{"compound": "Cd2Hg2SSe3", "space_group": "P3m1", "system": "(11-20) surface, 6.4 Å film", "method": "DFT-HSE06", "CBM depth below vacuum [eV]": 3.98}
{"compound": "BaCaCdAs2 (100)", "space_group": "Cmc2_1, #36", "system": "thickness t = 8.8 Å", "method": "TM", "CBM depth below vacuum [eV]": 2.97}
{"compound": "ordered PbSe0.5Te0.5 (110)", "space_group": "P2/m, #10", "system": "thickness t = 11.5 Å", "method": "revTPSS", "CBM depth below vacuum [eV]": 4.02}
{"compound": "MgCd4Se2Te3 (11-20)", "space_group": "R3m, #160", "system": "thickness t = 6.7 Å", "method": "BEEF-vdW", "CBM depth below vacuum [eV]": 4.15}
{"compound": "Cs2PbBr4 (100)", "space_group": "C2/m, #12", "system": "thickness t = 18.7 Å", "method": "r2SCAN+D3(BJ)", "CBM depth below vacuum [eV]": 2.34}
{"compound": "MgZn2Te3 (100)", "space_group": "I-4m2, #119", "system": "thickness t = 4.4 Å", "method": "DFT-r2SCAN", "CBM depth below vacuum [eV]": 3.03}
{"compound": "Cs2AgCuBr6 (100)", "space_group": "I4/mmm, #139", "system": "thickness t = 3.7 Å", "method": "DFT-PBEsol", "CBM depth below vacuum [eV]": 5.70}
{"compound": "InAl2N3 (010)", "space_group": "Cc, #9", "system": "thickness t = 4.9 Å", "method": "SG4", "CBM depth below vacuum [eV]": 3.86}
{"compound": "Ca4GeS5", "system": "(100) surface slab, with a thickness of about 9 Å, orientation given in the ordered crystal's own axes", "method": "HSEsol", "CBM depth below vacuum [eV]": 1.77}
{"compound": "BiNbO4", "space_group": "Cmc21", "system": "(110) surface, 11.3 Å film", "method": "HLE17", "CBM depth below vacuum [eV]": 5.10}
{"compound": "Sn2NiF6", "space_group": "P-3, #147", "system": "two-dimensional crystal, 1 ML", "method": "TASK", "CBM depth below vacuum [eV]": 3.88}
{"compound": "ordered BaS0.2Se0.8 (100)", "space_group": "Immm, #71", "system": "thickness t = 6.9 Å", "method": "DFT-r2SCAN", "CBM depth below vacuum [eV]": 2.18}
{"compound": "ordered SrS0.2Se0.8 (100)", "space_group": "I4/mmm, #139", "system": "thickness t = 8.7 Å", "method": "rMS-RPBEl", "CBM depth below vacuum [eV]": 1.60}
{"compound": "Rb2KAt3 (11-20)", "space_group": "P-3m1, #164", "system": "thickness t = 7.8 Å", "method": "DFT-r2SCAN", "CBM depth below vacuum [eV]": 1.82}
{"compound": "ThOPo", "space_group": "P4/nmm", "system": "sheet, 2 layers", "method": "HSE06+D3(BJ)", "CBM depth below vacuum [eV]": 4.13}
{"compound": "CdHg2STe2 (100)", "space_group": "Imm2, #44", "system": "thickness t = 11.2 Å", "method": "DFT (LDA)", "CBM depth below vacuum [eV]": 4.91}
{"compound": "In2S2Se (001)", "space_group": "C2/c, #15", "system": "thickness t = 6.0 Å", "method": "DFT-r2SCAN", "CBM depth below vacuum [eV]": 4.50}
{"compound": "HfTi2GeO8", "space_group": "Immm", "system": "(010) surface, 9.7 Å film", "method": "HISS", "CBM depth below vacuum [eV]": 5.22}
{"compound": "NaLi2Sb (110)", "space_group": "Fm-3m, #225", "system": "thickness t = 16.7 Å", "method": "DFT-PBEsol", "CBM depth below vacuum [eV]": 2.93}
{"compound": "Ca2Zr3O8 (100)", "space_group": "C2/m, #12", "system": "thickness t = 10.5 Å", "method": "DFT-PBEsol", "CBM depth below vacuum [eV]": 0.79}
{"compound": "Mg2Zn3SSe4 (010)", "space_group": "Imm2, #44", "system": "thickness t = 8.1 Å", "method": "DFT (LDA)", "CBM depth below vacuum [eV]": 3.90}
{"compound": "InAs", "space_group": "P42/mnm", "system": "(001) surface, 8.6 Å film", "method": "PBEsol+D3(BJ)", "CBM depth below vacuum [eV]": 4.26, "measured": "InAs (F-43m): electron affinity = 4.9 eV"}
{"compound": "GaAl2As2Sb (010)", "space_group": "Imm2, #44", "system": "thickness t = 18.5 Å", "method": "HSE12s", "CBM depth below vacuum [eV]": 3.97}
{"compound": "CaSb2F12", "space_group": "C2, #5", "system": "two-dimensional crystal, 1 ML", "method": "DFT (LDA)", "CBM depth below vacuum [eV]": 6.28}
{"compound": "BaWN3 (110)", "space_group": "C2/m, #12", "system": "thickness t = 14.9 Å", "method": "optB88-vdW", "CBM depth below vacuum [eV]": 1.47}
{"compound": "MgZn4Se4Te (010)", "space_group": "Imm2, #44", "system": "thickness t = 4.1 Å", "method": "DFT-PBEsol", "CBM depth below vacuum [eV]": 3.41}
{"compound": "LiSrP", "space_group": "P63/mmc", "system": "(11-20) surface, 8.7 Å film", "method": "DFT-r2SCAN", "CBM depth below vacuum [eV]": 2.03}
{"compound": "Ca2AsI", "space_group": "R-3m", "system": "(11-20) surface, 10.8 Å film", "method": "DFT-HSE06", "CBM depth below vacuum [eV]": 2.37}
{"compound": "Ge5S2SeTe2", "space_group": "Cm", "system": "(010) surface, 5.9 Å film", "method": "DFT-PBEsol", "CBM depth below vacuum [eV]": 4.57}
{"compound": "InGaPAs (010)", "space_group": "Pmm2, #25", "system": "thickness t = 14.2 Å", "method": "DFT-PBEsol", "CBM depth below vacuum [eV]": 4.43}
{"compound": "PbCdSnTe3 (010)", "space_group": "Imm2, #44", "system": "thickness t = 12.6 Å", "method": "DFT-r2SCAN", "CBM depth below vacuum [eV]": 4.15}
{"compound": "ordered Si0.5Ge0.25Sn0.25 (100)", "space_group": "Ama2, #40", "system": "H-terminated 10.0 Å slab", "method": "DFT (LDA)", "CBM depth below vacuum [eV]": 3.58}